DFT results

Calculations on ordered CdSe0.5Te0.5 [No. 156] with PBEsol+D3(BJ) yield a mean atomic volume of 30 A^3/atom. Calculations on AlBN2 [No. 115] (-1% biaxial strain parallel to (100)) with PBE yield a mean atomic volume of 8 A^3/atom. With MACE-MPA-0 (machine-learned potential), we obtain for ordered Hf0.25Ti0.75Si [No. 47] (-2.25% [001] uniaxial strain) a mean atomic volume of 15 A^3/atom. In experiments on CdP2 (Pna21), the volume is 23.07 Å³/atom (diffraction). Calculations on α-CdP2 with PBE yield a mean atomic volume of 24 A^3/atom. Calculations on ordered Sn0.5Ge0.5Se [No. 166] (+1.2% biaxial strain parallel to (0001)) with LDA yield a mean atomic volume of 24 A^3/atom. With PET-OMat-S (machine-learned potential), we obtain for WGeSi [No. 8] (-1% biaxial strain parallel to (001)) a mean atomic volume of 14 A^3/atom. With vdW-DF2, we obtain for Mg2PI [No. 160] a mean atomic volume of 33 A^3/atom. With LDA, we obtain for InZn [No. 187] a mean atomic volume of 20 A^3/atom. With PBE+U, we obtain for FeAg2LiF6 [No. 14] a mean atomic volume of 13 A^3/atom. Calculations on ZrPbO2Se [No. 123] with LDA yield a mean atomic volume of 18 A^3/atom. In the lab, Cu3Pd (Pm-3m) shows a volume of 12.56 Å³/atom (diffraction). Calculations on L12 Cu3Pd [No. 221] with CHGNet 0.3.0 (machine-learned potential) yield a mean atomic volume of 13 A^3/atom. Calculations on NbTaHf2N4 [No. 187] with PBEsol yield a mean atomic volume of 11 A^3/atom.